DFT results

Formula, Space group, Case, Method, Remark, Result, measured
SnSi5N8, "R-3m, rhombohedral", -, GFN1-xTB (tight binding), without LO-TO splitting, top optical phonon 776 cm⁻¹, -
intermetallic NbV, "Cmmm, orthorhombic", shear strain of +2.25% between the [100] and [001] directions, DFT-LDA, -, calculated band gap 0.00 eV, -
BSbO4, "I41/amd, tetragonal", -, r²SCAN, without LO-TO splitting, top optical phonon 975 cm⁻¹, -
strontium copper oxide (Sr2CuO3), "Immm, orthorhombic", "ε_[010] = +1.5%, uniaxial", r²SCAN, -, longest distance from Cu to its first shell of neighbours 1.996 Å; mean transverse strain -0.381 %, -
CuSbBiS, "P4/nmm, tetragonal", pressure: 3 GPa, r²SCAN, -, calculated band gap 0.00 eV, -
titanium tantalum niobium nitride (TiTaNb4N6), "P3m1, trigonal", -, PET-OMat-S (machine-learned potential), -, lowest optical phonon at the zone centre (negative if imaginary) 71.57 cm⁻¹, -
BaZnAsF, "P4/nmm, tetragonal", -, GGA-PBEsol, -, calculated band gap 0.22 eV, -
InBSb2, "P3m1, trigonal", -, PET-OMat-S (machine-learned potential), -, bulk modulus 48 GPa, -
bismuth scandium oxide (BiScO3), "P4mm, tetragonal", -, rev-vdW-DF2, -, density 6.918 g/cm³; mean distance to the nearest neighbour 2.068 Å; lattice constant a 3.837 Å; lattice constant c 4.922 Å; mean distance from the Sc site to its 5 nearest neighbours 2.038 Å, -
barium strontium titanium oxide (BaSrTi2O6), "P4/mmm, tetragonal", "+2.4% strain along [100], no Poisson relaxation", RPBE, -, "hole mass (harmonic mean over directions) 1.246 m_e; energy relative to the unstrained cell 6.795 meV/atom; uniaxial stress, positive in tension 6.777 GPa", -
C54 TiGe2, Fddd, +0.75% uniaxial strain along [010], GGA-PBEsol, -, lattice constant a 4.989 Å; lattice constant b 8.591 Å; lattice constant c 8.729 Å; density 6.857 g/cm³; mean distance to the nearest neighbour 2.610 Å; shortest distance from Ge to its first shell of neighbours 2.610 Å, "TiGe2 (Fddd): a = 8.618, b = 5.037, c = 8.796 Å (powder XRD, on the paper's own axes); unstrained TiGe2 (TiSi2 type, Fddd): density 6.69 g/cm³ (X-ray)"
cobalt copper silicide (CoCuSi2), "Pmn21, orthorhombic", -, GGA-PBE, -, longest distance from Cu to its first shell of neighbours 2.741 Å, -
tungsten silicide (W2Si), "Ibam, orthorhombic", -, r²SCAN, -, density 15.18 g/cm³; mean distance to the nearest neighbour 2.514 Å; lattice constant a 5.950 Å; lattice constant b 5.950 Å; lattice constant c 4.893 Å; mean distance from the Si site to its 6 nearest neighbours 2.514 Å, -
SiGe, "P63mc, hexagonal", (0001)-plane biaxial strain: -4.5%, Tersoff (force field), -, volume 19.9 Å³ per atom, -
Hf5C4N, "R-3m, rhombohedral", (0001)-plane biaxial strain: +3.6%, GGA-PBEsol, -, "density of states within about 0.2 eV of the Fermi level 0.148 states/eV per atom; energy relative to the unstrained cell 51.49 meV/atom; mean in-plane stress, positive in tension 18.11 GPa", -
cadmium zinc telluride (CdZn3Te4), "Pm, monoclinic", -, HSE, -, calculated smallest direct gap 2.002 eV, -